Calculated properties

Compound & Symmetry & Case & Method & Remark & Result & experiment \\
\hline
TaVC$_2$ & P$\bar{6}$m2, #187 & with the lattice vectors of TaNbC$_2$ & GGA-PBEsol & doubtful & density of states within about 0.2 eV of the Fermi level 0.835 states/eV per atom & - \\
α-tungsten monocarbide & - & - & GGA-PBEsol & - & density of states within about 0.2 eV of the Fermi level 0.146 states/eV per atom; shear modulus (Hill average) 295.3 GPa; Young's modulus (Hill average) 714.5 GPa; elastic constant C11 735.5 GPa; elastic constant C12 247.0 GPa; elastic constant C13 189.4 GPa & shear modulus 270 GPa (298 K), Young's modulus 696.27 GPa (293 K), C11 720 GPa (single crystal), C12 254 GPa (single crystal, ultrasonic pulse-echo), C13 267 GPa (single crystal) \\
rocksalt zirconium(IV) carbide & Fm$\bar{3}$m, #225 & - & GGA-PBEsol & - & density of states within about 0.2 eV of the Fermi level 0.153 states/eV per atom; mean Fermi velocity 5.600 10⁵ m/s; shear modulus (Hill average) 170.9 GPa; Young's modulus (Hill average) 413.3 GPa; elastic constant C11 499.0 GPa; elastic constant C12 105.7 GPa & shear modulus 178 GPa (B1, 300 K), Young's modulus 406.7 GPa (cubic, ceramic, ASTM E1876 dynamic Young's modulus measurement), C11 472 GPa (single crystal, 298 K, carbon-deficient, ZrC0.89 to ZrC0.94), C12 98.7 GPa (cubic, single crystal, 298 K) \\
Ti$_2$VCN$_2$ & I4/mmm, #139 & - & optB86b-vdW & - & density of states within about 0.2 eV of the Fermi level 0.415 states/eV per atom & - \\
Na & Im-3m & +2.25% shear strain between [110] and [001] & RPBE & - & density of states within about 0.2 eV of the Fermi level 0.448 states/eV per atom; mean Fermi velocity 11.21 10⁵ m/s; Drude plasma energy (mean over directions) 6.051 eV; resistivity times mean free path, ρλ (mean over directions) 14.48 10⁻¹⁶ Ω m²; energy relative to the unstrained cell 0.542 meV/atom; shear stress 0.123 GPa & unstrained Na (bcc, Im-3m): plasma energy 5.71 eV (optical) \\
Ta2WCN2 & P-6m2 & - & r²SCAN & - & density of states within about 0.2 eV of the Fermi level 0.224 states/eV per atom; Drude plasma energy (mean over directions) 1.786 eV; Drude plasma energy (in the basal plane) 2.123 eV; Drude plasma energy (along c) 0.745 eV; resistivity times mean free path, ρλ (mean over directions) 35.52 10⁻¹⁶ Ω m²; resistivity times mean free path, ρλ (in the basal plane) 25.14 10⁻¹⁶ Ω m² & - \\
SrCd$_2$Si$_2$ & I4/mmm, #139 & - & optB88-vdW & - & density of states within about 0.2 eV of the Fermi level 0.284 states/eV per atom & - \\
ThCr2Si2-type BaRh$_2$As$_2$ & - & - & WC & - & density of states within about 0.2 eV of the Fermi level 0.697 states/eV per atom & - \\
IrAl$_3$ & P6$_3$/mmc, #194 & - & WC & - & density of states within about 0.2 eV of the Fermi level 0.238 states/eV per atom & - \\
NbWCN & P3m1 & - & GGA-PBEsol & - & density of states within about 0.2 eV of the Fermi level 0.139 states/eV per atom; Drude plasma energy (mean over directions) 2.087 eV; Drude plasma energy (in the basal plane) 2.251 eV; Drude plasma energy (along c) 1.712 eV; resistivity times mean free path, ρλ (mean over directions) 41.65 10⁻¹⁶ Ω m²; resistivity times mean free path, ρλ (in the basal plane) 37.12 10⁻¹⁶ Ω m² & - \\
LiGa & Fd$\bar{3}$m, #227 & -3% biaxial strain parallel to (001) & GGA-PBE & doubtful & density of states within about 0.2 eV of the Fermi level 0.175 states/eV per atom & - \\
W2CSi & P-6m2 & - & LDA & - & density of states within about 0.2 eV of the Fermi level 0.324 states/eV per atom; mean Fermi velocity 4.879 10⁵ m/s & - \\
TiGa2 & I4/mmm & - & GGA-PBEsol & - & density of states within about 0.2 eV of the Fermi level 0.535 states/eV per atom; mean Fermi velocity 4.581 10⁵ m/s; Drude plasma energy (mean over directions) 5.086 eV; Drude plasma energy (in the basal plane) 5.457 eV; Drude plasma energy (along c) 4.249 eV; resistivity times mean free path, ρλ (mean over directions) 11.47 10⁻¹⁶ Ω m² & - \\
InTiAlP$_3$ & P3m1, #156 & - & RPBE & - & density of states within about 0.2 eV of the Fermi level 0.418 states/eV per atom; spin polarisation near the Fermi level 71.19 %; largest spin moment on one atom 0.606 μB & - \\
TaRhAl$_2$ & P4/mmm, #123 & - & r²SCAN & - & density of states within about 0.2 eV of the Fermi level 0.482 states/eV per atom; mean Fermi velocity 5.317 10⁵ m/s; shear modulus (Hill average) 79.48 GPa; Young's modulus (Hill average) 208.4 GPa; elastic constant C11 274.1 GPa; elastic constant C12 154.3 GPa & - \\
α-calcium metal & - & applied [001]–[110] shear of +3% & GGA-PBEsol & - & density of states within about 0.2 eV of the Fermi level 1.226 states/eV per atom; Drude plasma energy (mean over directions) 3.982 eV; resistivity times mean free path, ρλ (mean over directions) 12.73 10⁻¹⁶ Ω m²; energy relative to the unstrained cell 1.612 meV/atom; shear stress 0.449 GPa & - \\
TaNbN & P3m1, #156 & - & r²SCAN & - & density of states within about 0.2 eV of the Fermi level 0.406 states/eV per atom; mean Fermi velocity 6.274 10⁵ m/s; shear modulus (Hill average) 116.0 GPa; Young's modulus (Hill average) 304.4 GPa; elastic constant C11 436.1 GPa; elastic constant C12 130.2 GPa & - \\
TaRuCN & P3m1, #156 & - & r²SCAN & - & density of states within about 0.2 eV of the Fermi level 0.599 states/eV per atom; mean Fermi velocity 3.142 10⁵ m/s & - \\
AlWCN & P3m1, #156 & - & r²SCAN & - & density of states within about 0.2 eV of the Fermi level 0.228 states/eV per atom; mean Fermi velocity 4.105 10⁵ m/s; Drude plasma energy (mean over directions) 3.008 eV; Drude plasma energy (in the basal plane) 3.039 eV; Drude plasma energy (along c) 2.946 eV; resistivity times mean free path, ρλ (mean over directions) 24.30 10⁻¹⁶ Ω m² & - \\
Sb3AlP4 & P-4m2 & on the lattice of In3AlP4 & GGA-PBE & - & density of states within about 0.2 eV of the Fermi level 0.424 states/eV per atom & - \\
TiCu$_2$Al & P4mm, #99 & - & GGA-PBEsol & - & density of states within about 0.2 eV of the Fermi level 0.615 states/eV per atom; mean Fermi velocity 3.618 10⁵ m/s; shear modulus (Hill average) 46.73 GPa; Young's modulus (Hill average) 126.1 GPa; elastic constant C11 165.1 GPa; elastic constant C12 125.4 GPa & - \\
gamma-magnesium silver antimonide & - & - & r²SCAN & - & density of states within about 0.2 eV of the Fermi level 0.125 states/eV per atom & - \\
RhPtNiAl$_3$ & P4mm, #99 & - & LDA & - & density of states within about 0.2 eV of the Fermi level 0.367 states/eV per atom & - \\
LiGaAs & P6$_3$/mmc, #194 & - & GGA-PBE & doubtful & density of states within about 0.2 eV of the Fermi level 0.180 states/eV per atom & - \\